DFT results

formula; space group; case; method; remark; result; lab value
cubic NaMnH3; Pm-3m; -; PW91; not the ground state; net moment 0.00 μB per atom; -
ZrSnSe2Te2; -; freestanding sheet, uniaxially strained by +1.2% along a shortest lattice vector; PBE; -; work function 5.29 eV; -
orthorhombic TaWSe4; Pmmn; uniaxial [001] strain of +1%; PBE+D3(BJ); -; "lattice constant a 3.346 Å; lattice constant b 12.65 Å; lattice constant c 5.868 Å; density 9.102 g/cm³; mean distance to the nearest neighbour 2.556 Å; shortest distance from Se to its first shell of neighbours 2.551 Å"; unstrained W0.50Ta0.50Se2 (alloy, CdCl2 type, R-3m): density 8.999 g/cm³ (powder, X-ray density)
monoclinic Li4V3SbO8; C2/m; -; PBE+U; -; largest spin moment on one atom 1.940 μB; -
monoclinic KAu3S2; C2/m; -; PBE; doubtful; hole mass (harmonic mean over directions) 1.887 m_e; -
rhombohedral VMoC2; R-3m; -; PBEsol; -; volume 9.5 Å³ per atom; -
tetragonal Th3Ge2; P4/mbm; under biaxial strain of -1.5% in the (001) plane; r2SCAN+SOC; -; density of states within about 0.2 eV of the Fermi level 0.814 states/eV per atom; -
orthorhombic Li2Cu2NCl; Immm; ε_biax = +1.5% in the (010) plane, all other strains zero; PBE; doubtful; hole mass (harmonic mean over directions) 1.410 m_e; -
orthorhombic Ru3Ag; Cmmm; -; r²SCAN; -; "density of states within about 0.2 eV of the Fermi level 1.299 states/eV per atom; mean Fermi velocity 3.633 10⁵ m/s"; -
hexagonal SrPtSb; P-6m2; -; PET-MAD-S 1.6 (machine-learned potential); without LO-TO splitting; top optical phonon 178 cm⁻¹; -
monoclinic Zn3Sb2O8; P21/c; -; MACE-MPA-0 (machine-learned potential); -; volume 14.2 Å³ per atom; -
Pb2WReO6; Fm-3m; -; PBEsol; -; "density 11.58 g/cm³; mean distance to the nearest neighbour 2.143 Å; lattice constant a 7.963 Å; mean distance from the Pb site to its 12 nearest neighbours 2.816 Å"; -
Cu4BN2Cl; P4/mmm; -; PET-OMAD-S (machine-learned potential); without LO-TO splitting; top optical phonon 1410 cm⁻¹; -
PbPTe3; -; freestanding sheet; r²SCAN; -; electron affinity 4.04 eV; -
hexagonal NbC; P-6m2; -; PET-OMat-S (machine-learned potential); -; volume 11.8 Å³ per atom; NbC (Fm-3m): volume 11.16 Å³/atom (diffraction)
AlB3As4; Pmm2; -; GFN1-xTB (tight binding); doubtful: it relaxed to a cell whose proportions differ from the given one's by over 8%; volume 17.7 Å³ per atom; -
tetragonal TiTa2N3; I4/mmm; -; PET-MAD-S 1.6 (machine-learned potential); -; "elastic constant C44 72.45 GPa; Poisson's ratio (Hill average) 0.314; longitudinal speed of sound in a polycrystal 5.887 km/s; transverse speed of sound in a polycrystal 3.068 km/s; elastic Debye temperature 468.2 K"; -
monoclinic Pt3PdGe2Si2; Pm; -; r²SCAN; -; "lattice constant a 5.695 Å; lattice constant b 3.629 Å; lattice constant c 6.090 Å; density 11.78 g/cm³; mean distance to the nearest neighbour 2.435 Å; β of the conventional cell 90.28 °"; -
WTiTe4; Cm; -; rev-vdW-DF2; -; volume 25.8 Å³ per atom; -
hexagonal MoReTe4; P-6m2; pressure: 3 GPa; rVV10; -; change in volume -6.533 %; -
cubic Cd3PbS4; Pm-3m; -; PET-OMAD-S (machine-learned potential); -; energy of formation -0.50 eV per atom; -
tetragonal Fe5B2Sn; I4/mcm; -; PET-OMat-S (machine-learned potential); -; energy of formation -0.09 eV per atom; -
TiGe; P63/mmc; -; PET-MAD-S 1.6 (machine-learned potential); -; volume 21.7 Å³ per atom; -
cubic Ag2SiF6; Fm-3m; -; MS2; doubtful; hole mass (harmonic mean over directions) 3.396 m_e; -